Crystal; Symmetry; Case; expt.; Theory; Remark; Result
rhombohedral Y2SiTe; R-3m, #166; temperature: 300, mass of: Si, mass: 75.0; -; Boltzmann equation in the hybrid HSE06, with Si's mass set to 75; "without scattering by electrons; metallic, and in good metals electrons carry most of the heat; the lattice part leaves out scattering by electrons, so may be too high"; "BTE-calculated LTC along the b axis at 300 K using the HSE06 hybrid functional with one element assigned a different mass 12.54 W m-1 K-1; κ_lat,c (300 K, BTE, HSE06, mass substitution on one element) 12.58 W m-1 K-1"
Ba3NiTa2O9; P-3m1; -; -; r²SCAN; -; formation energy per atom -3.05 eV per atom
tetragonal PtFeZr4; I422, #97; -; -; r2SCAN, with independent particles; -; "thin-film extinction coefficient (k) at λ = 365 nm 2.69; optical constant n of the film at a wavelength of 365 nm 2.05"
orthorhombic Ag4SrGe2; Cmmm, #65; -; -; r²SCAN; -; "modulus of rigidity (G) 30 GPa; modulus of elasticity in tension 79 GPa"
BaTi2O5; C2; -; density 5.2 g/cm³ (monoclinic, single crystal); r2SCAN+rVV10; -; "density ρ 5.15 g/cm^3; energy above the convex hull of competing phases 6 meV atom⁻¹; energy of cohesion 6.74 eV per atom"
rhombohedral SmRbS2; R-3m, #166; -; -; r2SCAN+rVV10; -; "density ρ 4.42 g/cm^3; energy above the convex hull of competing phases -173 meV atom⁻¹"
monoclinic V3BaO8; P2_1/m, #11; -; -; r2SCAN+U; -; "phonon mean free path at 50% cumulative lattice thermal conductivity at 300 K (BTE, r2SCAN+U) 1.2 nm; relative weight of four-phonon processes in the scattering of heat-conducting phonons at 300 K (r2SCAN+U Boltzmann transport) 25.9 %"
rhombohedral Pb4Hg; R-3m, #166; -; -; r²SCAN; -; "unscreened plasma frequency ωp from the r²SCAN functional 7.89 eV; line resistivity at 8 nm linewidth and 300 K (square cross-section, r2SCAN) 45.8 μΩ cm; Ziman resistivity ρe-ph at T = 77 K 9.62 μΩ cm; electron transport lifetime τtr at 300 K (Drude model, r2SCAN) 2.0 fs; temperature coefficient of the phonon-limited resistivity at 300 K in r2SCAN 0.335 % per K; resistivity anisotropy ρ_max/ρ_min (r2SCAN) 1.02"
monoclinic SnZnCu2Te2Se2; C2, #5; -; -; Boltzmann equation in r2SCAN+rVV10; without scattering by electrons; "ratio of largest to smallest principal lattice thermal conductivity at 300 K from the phonon Boltzmann equation at the r²SCAN level 1.11; minimum principal component of κph(300 K) from the BTE at the r²SCAN level 6.50 W m-1 K-1; κl,avg (300 K, phonon BTE, r2SCAN) 6.95 W m-1 K-1"
monoclinic ZnIrY2; P2_1/m, #11; -; -; r²SCAN; -; formation energy per atom -0.69 eV per atom
Ti2TaSi2; P4/mbm; -; -; r²SCAN; -; "density ρ 7.27 g/cm^3; energy above the convex hull of competing phases -7 meV atom⁻¹; energy of cohesion 6.10 eV per atom; DOS at the Fermi level 0.41 per eV per atom"
tetragonal Ga2SiTe; I-42d, #122; -; -; r²SCAN; -; "density ρ 4.75 g/cm^3; energy above the convex hull of competing phases 25 meV atom⁻¹; energy of cohesion 3.35 eV per atom"
triclinic WTe3O12; P-1, #2; -; -; Boltzmann equation in r2SCAN+rVV10; -; "relative coherence contribution to the lattice thermal conductivity at 300 K (BTE, r2SCAN) 1.00 %; ratio of largest to smallest principal lattice thermal conductivity at 300 K from the phonon Boltzmann equation at the r²SCAN level 1.35; minimum principal component of κph(300 K) from the BTE at the r²SCAN level 30.75 W m-1 K-1; r2SCAN Boltzmann-equation mean phonon linewidth relative to frequency at 300 K 0.90 %; direction-averaged lattice thermal conductivity κL at 300 K from dispersion-corrected r2SCAN 35.27 W m-1 K-1"
trigonal LaLi3As2; P-3m1, #164; start: HSE06; -; G₀W₀@HSE06 (with r2SCAN's spin-orbit coupling added); -; "minimum direct G0W0 band gap with spin-orbit coupling (HSE06 starting point) 1.50 eV; Eg^dir − Eg (HSE06+G0W0, with SOC) 0.54 eV"
monoclinic Hf3LiSi3; C2/m, #12; -; -; r²SCAN; -; volume per atom 16.3 A^3/atom
orthorhombic PtZrGe; Pnma, #62; -; volume 16.91 Å³/atom (295 K, diffraction); r²SCAN; -; volume per atom 17.1 A^3/atom
monoclinic CdGeO3; C2/c, #15; -; -; r²SCAN; -; "modulus of rigidity (G) 40 GPa; modulus of elasticity in tension 108 GPa"
trigonal Sc2TeS2; P-3m1, #164; -; -; HSE06+D3; -; "computed minimum direct band gap 2.22 eV; computed band gap in the presence of spin-orbit coupling 1.22 eV; density ρ 4.05 g/cm^3; energy above the convex hull of competing phases 109 meV atom⁻¹"
ThPd5Ag2; I4/mmm; -; -; r2SCAN, from the optical spectrum; -; free-carrier plasma energy 2.97 eV
Mg2Ge2As3P; C2; -; -; Boltzmann equation in r2SCAN; -; "relative coherence contribution to the lattice thermal conductivity at 300 K (BTE, r2SCAN) 0.53 %; ratio of largest to smallest principal lattice thermal conductivity at 300 K from the phonon Boltzmann equation at the r²SCAN level 1.14; minimum principal component of κph(300 K) from the BTE at the r²SCAN level 13.52 W m-1 K-1; r2SCAN Boltzmann-equation mean phonon linewidth relative to frequency at 300 K 0.75 %; κl,avg (300 K, phonon BTE, r2SCAN) 14.26 W m-1 K-1"
tetragonal Zn4OsSc5; P4/mmm, #123; -; -; Ziman's formula (on r2SCAN's electron-phonon coupling, with PBEsol's spin-orbit correction); -; temperature coefficient of the phonon-limited resistivity at 300 K (r2SCAN, with any spin-orbit correction) 0.361 % per K
orthorhombic Sn2InS4; Cmmm, #65; -; -; r2SCAN+rVV10, from the Fermi surface; -; average plasma frequency 3.87 eV
cubic AgCu4Nd(110) surface; F-43m, #216; -; -; r²SCAN; -; surface energy per unit area 1.47 J/m^2
CuZn2AlS4; I-42m; -; -; r²SCAN; -; volume per atom 19.0 A^3/atom
C36 Ni2Mg(10-10) surface; P6_3/mmc, #194; -; -; r2SCAN+rVV10; -; electron work function 4.17 eV
triclinic MoLi3O4; P-1, #2; -; -; r²SCAN; -; net magnetization 0.00 Bohr magnetons per atom
Mg2HgS3; Cmc21; -; -; r2SCAN, of the electrons alone, at long wavelengths; -; "birefringence magnitude 0.036; refractive index n 2.188"
tetragonal TlKCl4; I4_1/a, #88; -; volume 30.33 Å³/atom (diffraction); r2SCAN+rVV10; -; volume per atom 29.4 A^3/atom
orthorhombic Y2BaS4; Pnma, #62; temperature: 300; -; GGA-PBEsol; -; κ_lat,c (300 K, BTE, PBEsol) 2.17 W m-1 K-1
rock-salt YP; Fm-3m; -; -; r²SCAN; -; net magnetization 0.00 Bohr magnetons per atom
VReBe4; F-43m; -; -; r²SCAN; -; "density ρ 7.91 g/cm^3; energy above the convex hull of competing phases -90 meV atom⁻¹; energy of cohesion 5.00 eV per atom; DOS at the Fermi level 0.11 per eV per atom"
columbite-type V2CdO6; -; -; -; r2SCAN's bands fitted to HSE06's (with spin-orbit coupling); -; HSE06 band gap of the underlying bands, including spin–orbit coupling 3.69 eV